Calculated properties

| formula | symmetry | lab value | method | average volume per atom [Å3/atom] |
|---|---|---|---|---|
| CdCl2-type NiI2 | #166 | - | BEEF-vdW | 32 |
| Bi3O4Cl | #15 | volume = 18.66 Å³/atom (293 K, diffraction) | HSE06+D3 | 18 |